DFT results

Formula & Space group & Case & Functional & Remark & Result & experiment \\
\hline
CsKHgO2 & I4mm & - & DFT-PBEsol & doubtful & electron effective mass 0.86 m_e & - \\
cristobalite-type boron arsenate & - & - & G0W0+BSE & - & binding energy of the lowest direct exciton 1.820 eV; energy of the lowest bright exciton 6.673 eV; refractive index at 589 nm with excitons 1.706 & refractive index 1.68 (tetragonal, at 589 nm) \\
CdZn3Se3Te & Pmm2, no. 25 & +2.4% uniaxial strain along [010] & hybrid DFT (HSE06) & - & calculated band gap 1.72 eV & - \\
GaAl2N3 & P-3m1 & +1% uniaxial strain along [11-20] & DFT (r2SCAN) & - & energy relative to the unstrained cell 1.316 meV/atom; uniaxial stress, positive in tension 4.982 GPa & - \\
HgGaCl & P3m1, no. 156 & - & r2SCAN+rVV10 & - & lowest optical phonon at the zone centre (negative if imaginary) 74.25 cm⁻¹ & - \\
WMoTe4 & R3m & - & rVV10 & - & volume 26.7 Å³/atom & - \\
Bi2AsSe & C2/m & - & hybrid DFT (HSE06) & - & calculated band gap 0.00 eV & - \\
RhSn2 & Fm-3m, no. 225 & - & OFR2 & - & volume 21.1 Å³/atom & RhSn2 (I4/mcm): volume 19.25 Å³/atom (diffraction) \\
Sr3GaO & Pm-3m, no. 221 & - & DFT (LDA) & - & lowest optical phonon at the zone centre (negative if imaginary) 71.41 cm⁻¹ & - \\
Lu3Zr2N4 & P-3m1, no. 164 & - & DFT-PBEsol & - & formation energy -1.72 eV/atom & - \\
Sr2MgCrO6 & I4/m, no. 87 & - & WC & doubtful & electron effective mass 0.89 m_e & - \\
CrRu2In & R-3m, no. 166 & - & DFT-PBEsol & not the ground state & magnetic moment 0.00 μB/atom & - \\
SnSi5C6 & P1 & - & DFT-PBEsol & - & formation energy 0.36 eV/atom & - \\
TiRhPdCu & Pmmm, no. 47 & - & hybrid DFT (HSE06) & doubtful: it includes the strain energy of another functional's geometry & formation energy -0.67 eV/atom & - \\
Hf3P4 & I-43d, no. 220 & - & PET-OMat-S (machine-learned potential) & - & longitudinal speed of sound in a polycrystal 4.838 km/s; transverse speed of sound in a polycrystal 2.592 km/s; elastic Debye temperature 334.0 K & - \\
Pt2NiAl & P4/mmm, no. 123 & - & optPBE-vdW & - & density of states within about 0.2 eV of the Fermi level 0.953 states/eV per atom; mean Fermi velocity 2.775 10⁵ m/s & - \\
NiCu2Al & F-43m & - & DFT-PBEsol & - & density of states within about 0.2 eV of the Fermi level 0.396 states/eV per atom; mean Fermi velocity 8.170 10⁵ m/s; shear modulus (Hill average) 41.09 GPa; Young's modulus (Hill average) 114.0 GPa; elastic constant C11 172.1 GPa; elastic constant C12 167.1 GPa & - \\
HfPt2S2Se4 & C2/m, no. 12 & - & rVV10 & doubtful & electron effective mass 0.64 m_e & - \\
Sr3CaCl8 & I4/mmm & - & DFT-PBEsol & - & shear modulus (Hill average) 14.33 GPa; Young's modulus (Hill average) 38.33 GPa; elastic constant C11 77.68 GPa; elastic constant C12 20.27 GPa; elastic constant C13 20.18 GPa & - \\
B2AsP & R3m, no. 160 & 2 + 2 superlattice & hybrid DFT (HSE06) & - & calculated band gap 1.73 eV & - \\
Au3NbSe3Te & R3m, no. 160 & - & PET-OMAD-S (machine-learned potential) & - & bulk modulus 29 GPa & - \\
Pd9InSb2 & P-3m1 & +4.5% shear strain between [0001] and [1-100] & hybrid DFT (HSE06) & - & calculated band gap 0.00 eV & - \\
CuCNSe & R3m, no. 160 & - & DFT-PBEsol & - & bulk modulus 48 GPa & - \\
Hf3Nb3Au2 & R32, no. 155 & - & DFT (r2SCAN) & - & volume 18.9 Å³/atom & - \\
Nb2GaP & R-3m, no. 166 & - & PBEsol+DMFT & - & largest lasting moment of a d shell in the paramagnet 0.068 μB; largest instantaneous moment of a d shell 1.723 μB; mass enhancement of the quasiparticles 1.083 & - \\
AlTaO4 (aluminum orthotantalate) & I41md, no. 109 & - & SCAN0 & - & calculated band gap 5.33 eV & - \\
AlB2-type CrB2 & P6/mmm & - & MS-B86bl & - & volume 7.9 Å³/atom & volume 7.82 Å³/atom (diffraction) \\
MnCoNiTl & F-43m, no. 216 & - & SCAN & - & magnetic moment 1.38 μB/atom & - \\
HfSnO4 & P2/c, no. 13 & - & PET-OMAD-S (machine-learned potential) & without LO-TO splitting & highest zone-center phonon 752 cm-1 & - \\
Au2SbSe & Cm, no. 8 & - & DFT (LDA) & - & density of states within about 0.4 eV of the Fermi level 0.376 states/eV per atom & - \\
Ca2ZnGa3Al4 & P-4m2, no. 115 & - & DFT-PBEsol & without LO-TO splitting & highest zone-center phonon 348 cm-1 & - \\
pyrite-type magnesium dioxide & - & - & r2SCAN+D3(BJ) & - & lowest optical phonon at the zone centre (negative if imaginary) 227.5 cm⁻¹; mean electronic relative permittivity 2.851; long-wavelength refractive index (mean over directions) 1.688; birefringence (extraordinary less ordinary index) 0.000 & - \\